DFT results

Formula & Space group & System & Functional & Volume [Å³/atom] & experiment \\
\hline
Sc$_{4}$HfTiIn$_{6}$ & I4/mmm, no. 139 & - & HISS & 21.6 & - \\
CaMgPd$_{2}$Ga$_{2}$ & P$\bar{3}$m1, no. 164 & - & PET-OMAD-S (machine-learned potential) & 18.7 & - \\
In$_{2}$Al$_{3}$As$_{3}$Bi$_{2}$ & Imm2, no. 44 & - & PET-OMat-S (machine-learned potential) & 29.6 & - \\
MgCd$_{2}$Zn$_{4}$O$_{7}$ & Cm, no. 8 & (001) in-plane biaxial strain of -0.5% & PBE0 & 10.6 & - \\
ZrIrCu & Cmcm, no. 63 & - & optB88-vdW & 16.6 & - \\
CoPtSi2 & Pmc21 & - & r2SCAN+rVV10 & 13.1 & - \\
PdAgNiSn$_{2}$ & P3m1, no. 156 & - & SevenNet-0 (machine-learned potential) & 19.0 & - \\
AgSeO4 & P-1 & - & r²SCAN & 15.4 & - \\
cubic perovskite caesium calcium chloride & - & - & MS-PBEl & 33.9 & - \\
Ga$_{2}$Al$_{2}$P$_{3}$Sb & C2, no. 5 & - & PBEsol & 22.2 & - \\
RuPt & P4/mmm & - & r²SCAN & 14.3 & - \\
Au$_{3}$Ge & Pm$\bar{3}$m, no. 221 & - & r²SCAN & 17.8 & - \\
NiCuSb2 & P-3m1 & +2% biaxial strain in the (11-20) plane & HSE06 & 18.7 & unstrained NiCuSb2 (P-3m1): volume = 18.26 Å³/atom (diffraction) \\
Pb$_{4}$SnS$_{4}$Se & R$\bar{3}$m, no. 166 & (0001) in-plane biaxial strain of +1% & HSE06 & 27.0 & - \\
Ba5TeSe4 & Immm & - & MACE-MPA-0 (machine-learned potential) & 38.5 & - \\
Cs2AuAs & Cmcm & at 8 GPa & MACE-MPA-0 (machine-learned potential) & 29.3 & - \\
barium fluosilicate & Fm$\bar{3}$m, no. 225 & - & LDA & 18.8 & BaSiF6 (R-3m): volume = 13.08 Å³/atom (diffraction) \\
TlCu$_{2}$InCl$_{6}$ & R$\bar{3}$, no. 148 & under 4 GPa & PET-OMat-S (machine-learned potential) & 24.3 & - \\
Cu$_{4}$Sn & I4/m, no. 87 & (001) in-plane biaxial strain of +1.6% & r²SCAN & 13.6 & - \\
Nb3Mo & Fm-3m & - & r²SCAN & 17.3 & - \\
ZrNbC & P-62m & - & PBEsol & 13.8 & - \\
AgSbF6 & R-3 & at 6 GPa & HSE06 & 13.6 & AgSbF6 (Ia-3) at ambient pressure: volume = 14.70 Å³/atom (diffraction) \\
InAl$_{4}$P$_{4}$Sb & R3m, no. 160 & [11$\bar{2}$0] axis strained uniaxially by +3% & r²SCAN & 23.5 & - \\
NiBiTe & P3m1 & - & rVV10 & 25.0 & - \\